{"formula": "EuAgSeF", "sg": "P4/nmm, #129", "case": "+2% uniaxial strain along [110]", "xc": "DFT-PBEsol", "remark": "without LO-TO splitting", "ω_max(Γ) [cm-1]": 275}
{"formula": "MnO", "sg": "Cmc21, #36", "case": "-3% biaxial strain in the (001) plane, other dimensions held", "xc": "hybrid DFT (HSE06)", "highest Γ-point phonon frequency of the simulation cell [cm-1]": 550.1, "largest on-site spin moment [μ_B]": 4.144, "total energy per atom referenced to zero strain [meV per atom]": 19.63, "avg. in-plane stress (+ = tension) [GPa]": -8.218, "measured": "unstrained MnO (rocksalt with rhombohedral distortion below the Neel temperature, Fm-3m): ordered moment 4.892 μB (for Mn)"}
{"formula": "SrV2PdO8", "sg": "P-3, #147", "xc": "r2SCAN+D3(BJ)", "low-frequency dielectric constant": 14.7}
{"formula": "Ti2PdSi2", "sg": "P4/mbm, #127", "xc": "PET-OMat-S (machine-learned potential)", "bulk elastic modulus [GPa]": 152}